First-principles data

1. Z-phase TaCrN: r2SCAN meta-GGA volume 11.0 Å^3/atom
2. CsAlSe$_3$ (Cc, #9): BEEF-vdW formation energy -0.97 eV per atom
3. Y$_3$TeS$_2$ (P$\bar{3}$m1, #164): r2SCAN meta-GGA formation energy -2.03 eV per atom
4. BaAgIn2 (R3m): optB88-vdW volume 31.2 Å^3/atom
5. hR24-tungsten triboride: HSE06 hybrid DFT compression modulus 309 GPa
6. hexagonal tricobalt nitride, -2.25% biaxial strain in the (11-20) plane, other dimensions held: PBEsol+DMFT largest screened d-shell local moment in the paramagnetic phase 0.440 μ_B, largest unscreened (instantaneous) d-shell local moment 1.528 μ_B, mass enhancement m*/m 1.901
7. Sn$_2$Se$_2$S (Pm, #6): HSE06 hybrid DFT (remark: doubtful: it includes the strain energy of another functional's geometry) excess enthalpy over a mechanical mixture of R$\bar{3}$m Sn$_2$Se$_3$ and R$\bar{3}$m Sn$_2$S$_3$ 3.731 meV/atom
8. SrRh2B2N (I4/mmm), at 2.5 GPa: optPBE-vdW density of states within about 0.2 eV of the Fermi energy 0.253 states/eV per atom
9. Li2InYSe4 (P2/m): r2SCAN meta-GGA average of the 6 shortest interatomic distances from the In site 2.790 Å
10. Ga$_3$PSb$_2$ (I$\bar{4}$m2, #119): r2SCAN meta-GGA theoretical density 5.195 g/cc, nearest-neighbor distance averaged over all atoms 2.532 Å, mean separation ⟨d⟩ between phosphorus and its 4 closest neighbors 2.449 Å
11. BiSeO (I4/mmm, #139), -1% uniaxial strain along [001]: GGA-PBEsol volume 20.1 Å^3/atom
12. TeO2 (C2), at 1.5 GPa: PET-OMat-S (machine-learned potential) volume 15.5 Å^3/atom; vs measured: TeO2 (P41212) at ambient pressure: volume 14.66 Å³/atom (diffraction)
13. Cs$_2$NaInBr$_3$Cl$_3$ (Fmm2, #42): r²SCAN+D3(BJ) CBM effective mass 0.40 mₑ
14. Na2PbCdCl6 (R3): r²SCAN+D3(BJ) (remark: doubtful: it includes the strain energy of another functional's geometry) formation energy -1.69 eV per atom
15. CdZn$_7$S$_5$Se$_3$ (P3m1, #156): N12 CBM effective mass 0.17 mₑ
16. Cd$_5$MgS$_4$Te$_2$ (P3m1, #156): r2SCAN meta-GGA directional harmonic mean hole mass ⟨1/m$_h$*⟩⁻¹ 0.312 mₑ
17. merenskyite (palladium ditelluride), -1% uniaxial strain along [11-20]: r2SCAN meta-GGA lowest optical phonon frequency at Γ (imaginary shown as negative) 75.90 1/cm
18. YIrCoSi$_2$ (I$\bar{4}$m2, #119): r2SCAN meta-GGA volume 15.5 Å^3/atom
19. Sr$_3$CaZn$_2$N$_3$Cl$_3$ (Cm, #8): r2SCAN meta-GGA G$_{VRH}$ 28.13 GPa, Hill-averaged Young's modulus 71.19 GPa, highest Γ-point phonon frequency of the simulation cell 455.5 1/cm, Hill-averaged Poisson ratio 0.265, polycrystalline longitudinal elastic wave velocity v$_l$ 4.621 km/s, polycrystalline transverse sound velocity 2.611 km/s
20. Ni$_2$CuAl (P4/mmm, #123): r²SCAN+rVV10 formation energy -0.38 eV per atom; vs measured: Ni2CuAl (alloy, Pm-3m): formation enthalpy -155.6 kJ/mol (high-temperature direct reaction calorimetry)
21. Li$_2$Ga$_2$Se$_3$S (C2, #5): GGA-PBEsol volume 22.1 Å^3/atom
22. ZrVAg (P4/nmm): PET-OMat-S (machine-learned potential) lowest optical phonon frequency at Γ (imaginary shown as negative) 58.78 1/cm
23. PdNi$_2$AgIn$_2$ (Cmmm, #65): HSE06 hybrid DFT volume 18.0 Å^3/atom
24. LuOs2Si2 (I4/mmm): PET-OMAD-S (machine-learned potential) volume 16.1 Å^3/atom